| compound | space group | case | method | remark | result | expt. |
|---|---|---|---|---|---|---|
| La9Co2Sn3 | P-3m1 | neutral La vacancy (13-fold site), 28-atom cell | r2SCAN+rVV10 | - | density of states within about 0.4 eV of the Fermi energy 0.745 states/eV per atom | - |
| YRh₂PdGa₄ | R-3m | - | PET-MAD-S 1.6 (machine-learned potential) | - | min. optical phonon freq. at Γ (imag. as negative) 89.07 cm^-1 | - |
| Mg₆SiO₈ | Fm-3m | neutral O vacancy (6-fold site), supercell size: 60 atoms, reference: pure elements | r2SCAN+rVV10 | doubtful: it includes the strain energy of another functional's geometry | formation energy 7.61 eV | - |
| MgY₂Rh | P4/mmm | - | DFT-PBEsol | - | density of states within about 0.4 eV of the Fermi energy 0.792 states/eV per atom | - |
| V₇Cr | I4/mmm | - | LDA (VWN) | - | density of states within about 0.4 eV of the Fermi energy 1.536 states/eV per atom | - |
| Ba₂CaAg₂S₄ (010) | C2/m | 6.1 Å thick film | hybrid DFT (HSE06) | - | theoretical energy gap 0.54 eV | - |
| CoPd₂ (110) | Immm | 10.9 Å thick film | rMS-RPBEl | - | magnetic moment per atom 0.91 μ_B/atom | - |
| L12 VPd₃ | - | Sr on the vanadium site, 1 out of 8 | hybrid DFT (HSE06) | - | density of states within about 0.4 eV of the Fermi energy 0.618 states/eV per atom; spin polarization P close to the Fermi level 42.86 %; net μ_spin per cell 12.3 Bohr magnetons; highest spin moment of any atom 2.174 Bohr magnetons | - |
| ordered Ge₀.₂Si₀.₈ | I-4m2 | As on the Si site (site 4 of 5), 12.5% As-doped | r2SCAN+SOC | - | theoretical maximum gap around the Fermi energy 0.528 eV; theoretical HOMO-LUMO gap 0.000 eV | Ge0.2Si0.8 (alloy, amorphous): optical gap 1.62 eV (film, hydrogenated (a-Si1-xGex:H), glow discharge) |
| TiPdNiAl (110) | F-43m | 12.8 Å thick film | rev-vdW-DF2 | doubtful: it includes the strain energy of another functional's geometry | surface energy γ 1.83 J m⁻² | - |
| Zr₄Pt₂NiPd | Pm | - | DFT-PBEsol | - | polycrystalline P-wave velocity 4.580 km s⁻¹; polycrystalline transverse sound velocity 2.016 km s⁻¹; Debye temperature from elastic constants 258.2 K | - |
| CdSn₇O₈ | P4mm | Li on the Sn site (site 1 of 7), 1 out of 14 | HISS | - | density of states within about 0.4 eV of the Fermi energy 0.104 states/eV per atom | - |
| wurtzite beryllia | P6₃mc | Si on the Be site, 1 out of 24 | DFT (r2SCAN) | - | substitutional energy 7.58 eV | - |
| PbTe₂ | I4/mcm | P on the Te site, 1 out of 16 | mBEEF | - | density of states within about 0.4 eV of the Fermi energy 0.207 states/eV per atom | - |
| MnCuGa (11-20) | P-6m2 | 10.2 Å thick film | hybrid DFT (HSE06) | - | density of states within about 0.2 eV of the Fermi energy 0.255 states/eV per atom; spin polarization P close to the Fermi level -21.12 %; highest spin moment of any atom 4.200 Bohr magnetons | - |
| Cd2Hg4STe5 | P3m1 | neutral Te vacancy (site 3 of 5), 36-atom cell | DFT (r2SCAN) | - | average outward relaxation of the first-neighbor shell around the defect -0.472 Å; largest host-atom relaxation distance 0.903 Å | - |
| titanium monoboride (110) | Pnma | 6.8 Å thick film | DFT (r2SCAN) | - | mean distance to the closest neighbouring atom 2.003 Å; z_max − z_min of the slab's atomic positions 6.170 Å; minimum atomic pair distance r_min 1.725 Å | - |
| Co₂Pt₆Ni | Fmmm | neutral Co-on-Pt antisite (next to 2 Co, 2 Ni and 8 Pt), 27-atom supercell | DFT-PBEsol | - | density of states within about 0.4 eV of the Fermi energy 1.129 states/eV per atom; spin polarization P close to the Fermi level -42.29 %; net μ_spin per cell 22.51 Bohr magnetons; highest spin moment of any atom 2.035 Bohr magnetons | - |
| LaThPt₄Si₄ | C2/m | As on the Si site (site 2 of 2), 1 out of 12 | DFT-PBEsol | - | density of states within about 0.4 eV of the Fermi energy 0.421 states/eV per atom | - |
| TaRuSi (010) | P2₁/m | 5.6 Å thick film | hybrid DFT (HSE06) | - | theoretical energy gap 0.00 eV | bulk TaRuSi (Ima2): band gap 0 eV (a metal, no gap) |
| YIr₂O₆ | - | (11-20) surface slab, ~10 Å thick, indexed on the ordered crystal's axes | MS-B86bl | not the ground state; doubtful | work function Φ 5.31 eV | - |
| 2H-chromium disulfide | - | - | PBEsol+DMFT | - | long-time d-shell moment in the paramagnet (maximum over sites) 0.104 Bohr magnetons; max. instantaneous d moment 1.956 Bohr magnetons | - |
| MgNi₂Si₂ | I4/mmm | - | r2SCAN+rVV10 | - | density of states within about 0.4 eV of the Fermi energy 0.459 states/eV per atom | - |
| Ag₂HgSI₂ (100) | Cmc2₁ | 6.8 Å thick film | hybrid DFT (HSE06) | - | mean distance to the closest neighbouring atom 2.564 Å; z_max − z_min of the slab's atomic positions 4.683 Å; minimum atomic pair distance r_min 2.431 Å | - |